tetragonal Al2 Co1 Se4 (P-42_1m, No. 113) was studied in r2SCAN+rVV10, where its total magnetic moment per atom equals 0.0 μ_B/atom. La6Co5GeC5 (P-1) was studied in DFT-r2SCAN, where its total magnetic moment per atom equals 0.0 μ_B/atom. monoclinic Sb1 Se4 Y1 (P2_1/c, No. 14) was studied in r2SCAN+rVV10, where its total magnetic moment per atom equals 0.0 μ_B/atom. monoclinic Ga2 N4 W1 (Cc, No. 9) was studied in DFT-r2SCAN, where its total magnetic moment per atom equals 0.0 μ_B/atom. Within r2SCAN+rVV10, Sc2Te2S (C2/m) is found to have a total magnetic moment per atom of 0.0 μ_B/atom. orthorhombic Ge1 N4 Zr2 (Imma, No. 74) was studied in DFT-r2SCAN, where its total magnetic moment per atom equals 0.0 μ_B/atom. Within r2SCAN+U, orthorhombic Fe2 Ga1 Ir1 O6 (Ibca, No. 73) is found to have a total magnetic moment per atom of 0.0 μ_B/atom. orthorhombic Ge1 Pt1 Y2 (Amm2, No. 38) was studied in DFT-r2SCAN, where its total magnetic moment per atom equals 0.0 μ_B/atom. tetragonal F4 Fe1 Li2 (P4_2/mnm, No. 136) was studied in r2SCAN+U, where its total magnetic moment per atom equals 0.0 μ_B/atom. trigonal Co1 Ga3 Li2 Ni6 (P-3m1, No. 164) was studied in DFT-r2SCAN, where its total magnetic moment per atom equals 0.3 μ_B/atom. orthorhombic Ir2 Mn1 Sn1 (Pmmm, No. 47) was studied in DFT-r2SCAN, where its total magnetic moment per atom equals 0.0 μ_B/atom. Within DFT-r2SCAN, orthorhombic Mg2 N3 Nb1 (Fddd, No. 70) is found to have a total magnetic moment per atom of 0.0 μ_B/atom. Within r2SCAN+rVV10, trigonal Bi1 Co1 Si2 (P-3, No. 147) is found to have a total magnetic moment per atom of 0.0 μ_B/atom. monoclinic Hf3 N5 Sc1 (P2_1/m, No. 11) was studied in DFT-r2SCAN, where its total magnetic moment per atom equals 0.0 μ_B/atom. Within DFT-r2SCAN, SrTaO3(SO4) (R-3m) (remark: the magnetic order is undecided) is found to have a total magnetic moment per atom of 0.1 μ_B/atom. Within DFT-r2SCAN, rhombohedral Mg1 Ni5 Sc1 (R3m, No. 160) (remark: the magnetic order is undecided) is found to have a total magnetic moment per atom of 0.2 μ_B/atom. Within DFT-r2SCAN, rhombohedral Cr1 S3 Y1 (R3c, No. 161) is found to have a total magnetic moment per atom of 0.6 μ_B/atom. Within DFT-r2SCAN, trigonal Ge6 Nb1 (P3, No. 143) is found to have a total magnetic moment per atom of 0.0 μ_B/atom. monoclinic As1 Bi1 Ga2 Sr1 (Pm, No. 6) was studied in r2SCAN+rVV10, where its total magnetic moment per atom equals 0.0 μ_B/atom. Within DFT-r2SCAN, tetragonal calcium magnesium oxide (P4/n, No. 85) is found to have a total magnetic moment per atom of 0.0 μ_B/atom. calcite-type iron borate was studied in r2SCAN+U, where its total magnetic moment per atom equals 0.0 μ_B/atom. monoclinic thallium antimonide (P2_1/c, No. 14) was studied in r2SCAN+rVV10, where its total magnetic moment per atom equals 0.0 μ_B/atom. Within DFT-HSE06, trigonal B3 Be3 Mg1 O18 P3 Ti1 (P31c, No. 159) is found to have a total magnetic moment per atom of 0.0 μ_B/atom. Within DFT-HSE06, Na2Mn3SiO6 (P31m) is found to have a total magnetic moment per atom of 0.0 μ_B/atom. orthorhombic Ga2 Sb2 Zr5 (Cmce, No. 64) was studied in DFT-r2SCAN, where its total magnetic moment per atom equals 0.0 μ_B/atom. TaIrSe4 (Pmn21) was studied in r2SCAN+rVV10, where its total magnetic moment per atom equals 0.0 μ_B/atom. Within DFT-r2SCAN, orthorhombic Cr2 Si1 (Pnma, No. 62) is found to have a total magnetic moment per atom of 0.0 μ_B/atom. monoclinic Bi1 Rh3 S6 (P2/c, No. 13) was studied in r2SCAN+rVV10, where its total magnetic moment per atom equals 0.0 μ_B/atom. MgMo2O7 (C2) was studied in DFT-r2SCAN, where its total magnetic moment per atom equals 0.0 μ_B/atom. monoclinic Si1 Ti8 (C2/c, No. 15) was studied in DFT-r2SCAN, where its total magnetic moment per atom equals 0.0 μ_B/atom. Experiment gives CuFeO2 (delafossite, rhombohedral, R-3m) a saturation moment per atom of 1.25 μB (powder, in a saturating field, 8 K, pulsed-field magnetization). cubic cuprous ferrite (I2_13, No. 199) was studied in DFT-HSE06, where its total magnetic moment per atom equals 0.0 μ_B/atom. monoclinic Cu2 V1 W1 (P2_1/m, No. 11) was studied in DFT-r2SCAN (remark: the magnetic order is undecided), where its total magnetic moment per atom equals 0.0 μ_B/atom.